First-principles data

Compound & Space group & System & Method & Remark & Highest spin magnetic moment among all atomic sites [μB] & expt. \\
\hline
VCr$_{2}$O$_{6}$ & No. 136 & - & GGA-PBEsol & - & 2.211 & - \\
Ni$_{6}$MnO$_{8}$ & No. 166 & - & GGA-PBE & - & 2.474 & - \\
AuBe5-type ZrNi5 & F-43m & Y substituting for Zr, 1 in 4 & GGA-PBE & - & 0.329 & - \\
GeSi$_{9}$ & No. 160 & Ga-on-Si substitution (site 5 of 9), 1 in 36 & GGA-PBEsol & doubtful & 0.029 & - \\
Co$_{3}$Se$_{4}$ & - & (001)-oriented film, about 11 Å thick & r²SCAN & doubtful & 1.334 & - \\
Li3N & P6/mmm & neutral Li vacancy (2-fold site), 32-atom cell & r²SCAN & - & 0.346 & - \\
cubic CdSe & No. 216 & Mn-on-Cd substitution, 1 in 16 & GGA-PBE & - & 4.526 & - \\
cubic BaZrO3 & Pm-3m & N substituting for O, 8.33% N & GGA-PBEsol & doubtful & 0.522 & - \\
Ba2MnO3 & C2/c & - & LDA & not the ground state & 4.172 & - \\
CrGaO$_{3}$ & No. 161 & - & LDA+U & - & 2.850 & - \\
Ag$_{5}$PS$_{4}$Cl$_{2}$ & No. 38 & Br-on-S substitution (4-fold site), 1 in 12 & GGA-PBEsol & - & 0.159 & - \\
(0001)-oriented hexagonal Gd$_{2}$O$_{3}$ surface & - & 17.5 Å film & HSE06 & - & 6.847 & - \\
Ti$_{3}$VO$_{8}$ & No. 21 & - & GGA-PBEsol & - & 0.839 & - \\
NiAlF$_{5}$ & No. 12 & - & r²SCAN & - & 1.805 & - \\
(0 1 0)-oriented LiCoF$_{4}$ surface & No. 14 & 7.2 Å film & GGA-PBE & not the ground state & 3.000 & - \\
GeCu$_{2}$O$_{4}$ & No. 70 & - & PBE+D3(BJ)+U & - & 0.676 & GeCu2O4 (I41/amd): ordered moment = 0.89 μB (for Cu, 2 K, neutron powder diffraction) \\
MnBi$_{2}$Te$_{4}$ & No. 166 & 2D slab, 1 layer & optB88-vdW & - & 4.348 & - \\
(1 1 0)-oriented CsCl-type GdCd surface & No. 221 & 21.0 Å film & GGA-PBEsol & - & 7.177 & - \\
InTiAs2 & P3m1 & (11-20) surface, 6.3 Å film & GGA-PBEsol & - & 0.491 & - \\
CdCuGeO$_{4}$ & No. 26 & - & mBJ & - & 0.773 & - \\
VSnS$_{3}$Se & No. 11 & 2D slab, 2 layers & HSE06 & - & 1.159 & - \\
MgZn3S4 & Pmm2 & P substituting for S (next to 2 Mg and 2 Zn), under +3% of biaxial strain in the (001) plane, 6.25% P & RPBE & - & 0.616 & - \\
CdCl2-type NiI$_{2}$ & No. 166 & 2D slab, 2 layers & GGA-PBEsol & not the ground state & 1.254 & - \\
InAlO$_{3}$ & No. 160 & neutral In self-interstitial, 35-atom cell & RPBE & - & 0.194 & - \\